Calculated properties

Within r2SCAN+rVV10, C22H18 in P-1 is found to have an atomic volume of 8 Å^3/atom. In the lab, C22H18 (P-1) shows a volume of 8.83 Å³/atom (293 K, diffraction). ZnNi2Zr in Fm-3m was studied in r2SCAN, where its atomic volume equals 14 Å^3/atom. Within r2SCAN+U, SnCrKO4 in Pm is found to have an atomic volume of 15 Å^3/atom. Within r2SCAN, Zn2Ir2RhMgY3 in Amm2 is found to have an atomic volume of 19 Å^3/atom. Pt5FeTi4 in P4/mmm was studied in r2SCAN, where its atomic volume equals 15 Å^3/atom. C10H22N4O8 in P1 was studied in r2SCAN+rVV10, where its atomic volume equals 8 Å^3/atom. Measurements on it find a volume of 8.71 Å³/atom (293 K, diffraction). Ga2ZnPtLa in Imm2 was studied in r2SCAN, where its atomic volume equals 20 Å^3/atom. Within r2SCAN, ZnLa2Si2 in P4/mbm is found to have an atomic volume of 24 Å^3/atom.